DFT results

* Br2ClI3Rb2Zr (Cm, No. 8): optB86b-vdW volume 36.8 Å³ per atom
* Ta4MoC4 (I4/m): PET-MAD-S 1.6 (machine-learned potential) volume 11.9 Å³ per atom
* Hf8CoRhZn2 (I4/mmm): r²SCAN volume 18.9 Å³ per atom
* Be4CdTe5 (I-4m2), +0.8% uniaxial strain along [001]: HISS volume 24.5 Å³ per atom
* CaEu2In3La3Zn3 (Imm2, No. 44): PET-OMat-S (machine-learned potential) volume 28.9 Å³ per atom
* MgO3Zn2 (Cmc21, No. 36): PBEsol volume 11.8 Å³ per atom
* Au2MgSnSr (I-4m2, No. 119): HISS volume 24.4 Å³ per atom
* D03 Fe3Si: PBEsol volume 10.6 Å³ per atom [observed: volume 11.34 Å³/atom (diffraction)]
* AgO3V (R-3, No. 148): HSE06 volume 12.1 Å³ per atom [observed: AgO3V (C2/c): volume 14.08 Å³/atom (diffraction)]
* AlFeO3 (Amm2, No. 38): PBEsol (remark: not the ground state) volume 10.1 Å³ per atom [observed: AlFeO3 (Pna21): volume 9.82 Å³/atom (30 K, diffraction)]
* BGa2InN4 (R3m, No. 160): PBEsol volume 11.0 Å³ per atom
* zircon-type LuO4P (I41/amd, No. 141): optB88-vdW volume 11.6 Å³ per atom [observed: volume 11.44 Å³/atom (298 K, diffraction)]
* Ba2Pb3S6Sn (C2, No. 5): WC volume 27.8 Å³ per atom
* Ni4Ti (I4/m, No. 87): r²SCAN volume 11.3 Å³ per atom
* Br4InKTl2 (P2/m, No. 10), (100) biaxial strain, ε = -1.6%: PBEsol volume 34.7 Å³ per atom
* CaPt4Ag (F-43m): r²SCAN volume 17.8 Å³ per atom
* Pd2AuCu3 (P4/mmm): HISS volume 13.9 Å³ per atom
* Br2F2KRb (Cmcm, No. 63): PBEsol+D3(BJ) volume 23.6 Å³ per atom
* AlCa3CdMg (I4/mmm, No. 139): HSE06 volume 28.5 Å³ per atom
* enargite-type Cu3PS4, (001) biaxial strain, ε = -1.6%: PBEsol volume 16.4 Å³ per atom [observed: unstrained Cu3PS4 (Pmn21): volume 17.52 Å³/atom (diffraction)]
* YSc3In2N6 (P3m1): rev-vdW-DF2 volume 12.4 Å³ per atom
* Nb5Ti2 (R-3m, No. 166): MACE-MPA-0 (machine-learned potential) volume 17.9 Å³ per atom
* PW (P63/mmc, No. 194), initialized in the wurtzite phase: optB88-vdW volume 18.1 Å³ per atom [observed: PW (Pnma): volume 14.39 Å³/atom (diffraction)]
* Gd3NSc (Pm-3m, No. 221): r²SCAN volume 24.7 Å³ per atom
* MgSSeZn (P1, No. 1), (001) biaxial strain, ε = +2.4%: PBEsol volume 22.5 Å³ per atom
* HfNbPtSe6 (P3m1, No. 156): r2SCAN+rVV10 volume 23.1 Å³ per atom
* YScAg4 (C2/m), +1.5% biaxial strain in the (010) plane: LDA volume 18.8 Å³ per atom
* M'-type LuO4Ta: PET-OMAD-S (machine-learned potential) (remark: doubtful: this method may have relaxed the cell to another structure than the given one) volume 12.5 Å³ per atom [observed: volume 11.92 Å³/atom (diffraction)]
* AuCuZr2 (Cmmm, No. 65): PET-OMat-S (machine-learned potential) volume 18.7 Å³ per atom
* CsSbZn (F-43m, No. 216): HSE06 volume 35.1 Å³ per atom
* B1 ScSe, (110) biaxial strain, ε = +1.5%: PBEsol volume 20.0 Å³ per atom [observed: unstrained ScSe (Fm-3m): volume 20.09 Å³/atom (diffraction)]
* BaBr6Ge2 (C2/m, No. 12): rVV10 volume 33.8 Å³ per atom